* CuBiSeO (space group P4/nmm, #129), P = 7.5 GPa: PET-OMat-S (machine-learned potential) wavenumber of the lowest-lying optical phonon at the Brillouin zone centre (negative if imaginary) 64.73 cm-1
* Pd2MnNiO4 (space group C2/m), on the lattice of Pd2CoNiO4: PBEsol net spin moment 0.53 μB/atom
* GeBi₂Sb₂S₇ (space group P3m1, #156): PET-OMAD-S (machine-learned potential) (remark: doubtful: it includes the strain energy of another functional's geometry) ΔEf -0.30 eV/atom
* HfNbAlC (space group P63mc): PBE electronic density of states near the Fermi level (within about 0.4 eV) 0.321 states/eV per atom
* Sb₂Se₃ (space group C2/m, #12): HSE03 (remark: doubtful: the step to a band edge, which was taken from another method's bands, may not hold here) calculated electronic band gap 0.41 eV; vs expt.: Sb2Se3 (orthorhombic, Pnma): band gap = 1.2 eV
* PbSnSSe, isolated sheet, -0.75% in-plane biaxial strain: GLLB-SC CBM effective mass 0.18 m_e
* GaInHgTe₄ (space group I4̄, #82), +0.75% isotropic strain within the (001) plane: r2SCAN average volume per atom 35.1 Å^3/atom
* FeNi (space group R3̄m, #166): PBEsol a 2.469 angstrom, c-axis length 12.21 angstrom, density ρ 8.855 g/cm³, nearest-neighbor distance averaged over all atoms 2.469 angstrom, distance from iron to the closest atom in its first coordination shell 2.469 angstrom, longest center-to-vertex distance in the Fe coordination polyhedron 2.484 angstrom; vs expt.: FeNi (tetrataenite, P4/mmm): density = 8.28 g/cm³
* WC-type WN: PET-OMat-S (machine-learned potential) wavenumber of the lowest-lying optical phonon at the Brillouin zone centre (negative if imaginary) 324.1 cm-1
* Ti₄ZrN₅ (space group I4/mmm, #139): r2SCAN electronic density of states near the Fermi level (within about 0.2 eV) 0.390 states/eV per atom
* MoS₂ (space group R3m, #160), using the MoSe₂ cell parameters: HSE06@PBE calculated smallest valence-to-conduction band gap at the same k-point 1.903 eV
* HfTa2Nb2N5 (space group I4mm), -1.6% biaxial strain in the (001) plane: PBEsol a 3.047 angstrom, c-axis length 22.48 angstrom, density ρ 12.67 g/cm³, nearest-neighbor distance averaged over all atoms 2.164 angstrom, distance from niobium to the closest atom in its first coordination shell 2.163 angstrom, longest center-to-vertex distance in the Nb coordination polyhedron 2.408 angstrom
* cotunnite-type SnCl2 (space group Pnma): rev-vdW-DF2 a 7.707 angstrom, lattice parameter b 4.385 angstrom, c-axis length 9.190 angstrom, density ρ 4.055 g/cm³, nearest-neighbor distance averaged over all atoms 2.738 angstrom; vs expt.: a = 7.793, b = 4.43, c = 9.207 Å (diffraction, on the paper's own axes), density = 3.95 g/cm³ (orthorhombic, 298 K)
* Ga₂In₂SeTe₃ (space group Pmm2, #25), P = 3 GPa: vdW-DF2 electronic density of states near the Fermi level (within about 0.2 eV) 0.377 states/eV per atom
* TiZrO₄ (space group Cm, #8), -1.2% isotropic strain within the (010) plane: rigid-ion Morse (force field) energy relative to the unstrained structure 4.659 meV/atom, mean in-plane stress σ∥ (positive = tensile) -4.665 GPa
* Ga₄SeS₃ (space group P3m1, #156): PET-OMat-S+D3(BJ) (machine-learned potential) (remark: without LO-TO splitting) highest phonon wavenumber at q = 0 (without LO–TO splitting) 348 cm-1